DFT results

At the PBEsol level, zinc-site phosphorus (P_Zn) (site 1 of 2) in Zn3V2O8 (zinc orthovanadate) (Cmce) (1 in every 6 substituted) shows a calculated width of the largest electronic gap close to E_F of 1.984 eV and a calculated highest occupied to lowest unoccupied eigenvalue gap of 0.000 eV. Measurements on undoped Zn3V2O8 (Cmce) find a band gap of 2.96 eV (powder, UV-vis absorption edge with integrating sphere).

According to HSE06, Ge substituting for C (site 1 of 3) in 6H-SiC (P63mc) (4.17% Ge) (remark: doubtful: the cell isn't fully relaxed) has a calculated width of the largest electronic gap close to E_F of 1.165 eV and a calculated highest occupied to lowest unoccupied eigenvalue gap of 1.165 eV. As measured, undoped SiC (6H, P63mc) has a band gap of 3.0 eV (300 K, indirect).

At the HISS level, a neutral vacancy on the silicon sublattice (V_Si) in Zn2SnSi2O8 (C2/m) (26-atom host supercell) (remark: doubtful: the run may have ended in a false, metastable or unconverged electronic or spin state) shows a calculated width of the largest electronic gap close to E_F of 1.332 eV and a calculated highest occupied to lowest unoccupied eigenvalue gap of 0.000 eV.

At the PBE0+SOC level, Mg7CdGe4O16 (P2/m) (far configuration) shows a calculated width of the largest electronic gap close to E_F of 4.805 eV and a calculated highest occupied to lowest unoccupied eigenvalue gap of 4.805 eV.

According to revPBE0, lutetium-site yttrium (Y_Lu) in scheelite lutetium orthovanadate (1 in every 4 substituted) has a calculated width of the largest electronic gap close to E_F of 5.165 eV and a calculated highest occupied to lowest unoccupied eigenvalue gap of 5.165 eV. Measurements on undoped LuVO4 (I41/amd) find a band gap of 3.8 eV (single crystal).

According to SOGGA, Y3CuSiSe7 (P63) has a calculated width of the largest electronic gap close to E_F of 1.476 eV and a calculated highest occupied to lowest unoccupied eigenvalue gap of 1.476 eV.

According to GW (G0W0@r2SCAN), copper-site cobalt (Co_Cu) in Sr2Cu2HfSe5 (C2/m) (x_Co = 25%) has a calculated width of the largest electronic gap close to E_F of 0.200 eV and a calculated highest occupied to lowest unoccupied eigenvalue gap of 0.200 eV.

At the CAM-B3LYP level, a neutral native zirconium interstitial (Zr_i) in ZrVAt6 (P-31m) (24-atom host supercell) (remark: doubtful: the k-mesh, or the interpolation on it, may be too coarse) shows a calculated width of the largest electronic gap close to E_F of 3.772 eV, a calculated highest occupied to lowest unoccupied eigenvalue gap of 3.772 eV and a net spin magnetization integrated over the cell of 7 Bohr magnetons.

According to r2SCAN+D3(BJ), Se substituting for O (site 4 of 10) in BaTa6O16 (Amm2) (1 in 32) has a calculated width of the largest electronic gap close to E_F of 2.106 eV and a calculated highest occupied to lowest unoccupied eigenvalue gap of 2.106 eV.

At the HSE06 level, a neutral vacancy on the tellurium sublattice (V_Te) (site 1 of 4) in ordered Mg0.125Cd0.875Te (Fmm2) (32-atom host supercell) shows a calculated width of the largest electronic gap close to E_F of 1.782 eV and a calculated highest occupied to lowest unoccupied eigenvalue gap of 1.782 eV.

At the SCAN0 level, AgHgPS4 (Pc) shows a calculated width of the largest electronic gap close to E_F of 3.396 eV and a calculated highest occupied to lowest unoccupied eigenvalue gap of 3.396 eV. As measured, it has a band gap of 2.63 eV (optical band gap).

According to HSE06, cadmium-site aluminum (Al_Cd) in ordered Cd0.25Zn0.75Te (P1) (1 in every 4 substituted) has a calculated width of the largest electronic gap close to E_F of 1.879 eV and a calculated highest occupied to lowest unoccupied eigenvalue gap of 0.000 eV.

According to HSE06+D3(BJ), a neutral vacancy on the hydrogen sublattice (V_H) in TaTe2H (R3m) (28-atom host supercell) has a calculated width of the largest electronic gap close to E_F of 0.443 eV, a calculated highest occupied to lowest unoccupied eigenvalue gap of 0.311 eV, a net spin magnetization integrated over the cell of 0.999 Bohr magnetons and a maximum atom-resolved spin moment of 0.203 Bohr magnetons.

At the HSE06 level, CsGaSe2 (C2/c) shows a calculated width of the largest electronic gap close to E_F of 3.467 eV and a calculated highest occupied to lowest unoccupied eigenvalue gap of 3.467 eV.

According to HSE06, germanium-site silicon (Si_Ge) in Cu2GeO3 (Cc) (x_Si = 25%) has a calculated width of the largest electronic gap close to E_F of 1.877 eV and a calculated highest occupied to lowest unoccupied eigenvalue gap of 1.877 eV.

At the PBEsol level, a neutral vacancy on the calcium sublattice (V_Ca) (site 1 of 2) in Ca4MgSe5 (R-3m) (30-atom host supercell) shows a calculated width of the largest electronic gap close to E_F of 2.114 eV and a calculated highest occupied to lowest unoccupied eigenvalue gap of 0.000 eV.

According to PBEsol, rubidium-site calcium (Ca_Rb) in RbKAgP (Amm2) (1 in every 8 substituted) has a calculated width of the largest electronic gap close to E_F of 1.053 eV and a calculated highest occupied to lowest unoccupied eigenvalue gap of 0.000 eV.

According to TASK, Se substituting for Te in TeO3 (R-3c) (1 in 8) has a calculated width of the largest electronic gap close to E_F of 1.953 eV and a calculated highest occupied to lowest unoccupied eigenvalue gap of 1.953 eV. When undoped TeO3 (VF3-type rhombohedral (phase I, beta-TeO3), R-3c) is measured, the band gap is 3.25 eV (powder).

According to MS-PBEl, Se substituting for Br in a sheet of ScBr3 (16.7% Se) has a calculated width of the largest electronic gap close to E_F of 2.053 eV and a calculated highest occupied to lowest unoccupied eigenvalue gap of 0.991 eV.

At the HSEsol level, a neutral Ag vacancy in CsAgAu2Se2 (C2/m) (36-atom cell) shows a calculated width of the largest electronic gap close to E_F of 1.987 eV, a net spin magnetization integrated over the cell of 1 Bohr magnetons and a maximum atom-resolved spin moment of 0.095 Bohr magnetons.

At the PBEsol level, a neutral vacancy on the lead sublattice (V_Pb) (site 1 of 4) in Pb7STe6 (P-1) (28-atom host supercell) shows a calculated width of the largest electronic gap close to E_F of 0.608 eV and a calculated highest occupied to lowest unoccupied eigenvalue gap of 0.000 eV.

According to HSE06, a neutral native cadmium interstitial (Cd_i) in ordered CdS0.5Te0.5 (I-42d) (40-atom host supercell) (remark: doubtful) has a calculated width of the largest electronic gap close to E_F of 1.014 eV and a calculated highest occupied to lowest unoccupied eigenvalue gap of 0.705 eV.

At the DD-r2SCANH level, Cl substituting for O (6-fold site) in Ca4O3F2 (C2/m) (1 in 9) shows a calculated width of the largest electronic gap close to E_F of 4.538 eV, a calculated highest occupied to lowest unoccupied eigenvalue gap of 2.012 eV, a net spin magnetization integrated over the cell of 1 Bohr magnetons and a maximum atom-resolved spin moment of 0.039 Bohr magnetons.

At the r2SCAN+D3(BJ) level, P substituting for Te in K2Li2SeTe (P4mm) (1 in 4) shows a calculated width of the largest electronic gap close to E_F of 2.575 eV and a calculated highest occupied to lowest unoccupied eigenvalue gap of 0.000 eV.

According to r2SCAN+rVV10, Cr substituting for Mn in RaMn2O3 (C2/m) (1 in 12) has a calculated width of the largest electronic gap close to E_F of 0.988 eV and a calculated highest occupied to lowest unoccupied eigenvalue gap of 0.988 eV.

According to GW (G0W0@r2SCAN), Zn3Ta2O8 (C2/c) has a calculated width of the largest electronic gap close to E_F of 5.481 eV and a calculated highest occupied to lowest unoccupied eigenvalue gap of 5.481 eV. In the lab, it shows a band gap of 4.5 eV (powder, UV-Vis diffuse reflectance).

At the LDA level, a neutral vacancy on the selenium sublattice (V_Se) (site 3 of 3) in MgPb4Se5 (C2/m) (30-atom host supercell) (remark: doubtful: the cell isn't fully relaxed) shows a calculated width of the largest electronic gap close to E_F of 0.230 eV and a calculated highest occupied to lowest unoccupied eigenvalue gap of 0.230 eV.

At the r2SCAN+SOC level, a neutral native zinc interstitial (Zn_i) in ordered Cd0.75Zn0.25S (Amm2) (32-atom host supercell) shows a calculated width of the largest electronic gap close to E_F of 0.802 eV and a calculated highest occupied to lowest unoccupied eigenvalue gap of 0.667 eV.

According to HSE06, K2AuCoO4 (Pm) has a calculated width of the largest electronic gap close to E_F of 3.631 eV, a calculated highest occupied to lowest unoccupied eigenvalue gap of 3.631 eV and a maximum atom-resolved spin moment of 1.744 Bohr magnetons.

At the r2SCAN+D3(BJ) level, zirconium-site titanium (Ti_Zr) in ZrRuI6 (P31m) (1 in every 6 substituted) shows a calculated width of the largest electronic gap close to E_F of 1.026 eV and a calculated highest occupied to lowest unoccupied eigenvalue gap of 1.026 eV.

At the DD-r2SCANH level, lutetium-site tantalum (Ta_Lu) in beta-lutetium pyrosilicate (x_Ta = 12.5%) shows a calculated width of the largest electronic gap close to E_F of 4.473 eV, a calculated highest occupied to lowest unoccupied eigenvalue gap of 3.403 eV, a net spin magnetization integrated over the cell of 2 Bohr magnetons and a maximum atom-resolved spin moment of 1.096 Bohr magnetons. Measurements on undoped Lu2Si2O7 (C2/m) find an optical gap of 7.15 eV (10 K, exciton peak in synchrotron VUV luminescence excitation).

According to r2SCAN, Ga substituting for Ge in Ca2GeO4 (Fddd) (1 in 6) has a calculated width of the largest electronic gap close to E_F of 4.091 eV and a calculated highest occupied to lowest unoccupied eigenvalue gap of 0.000 eV.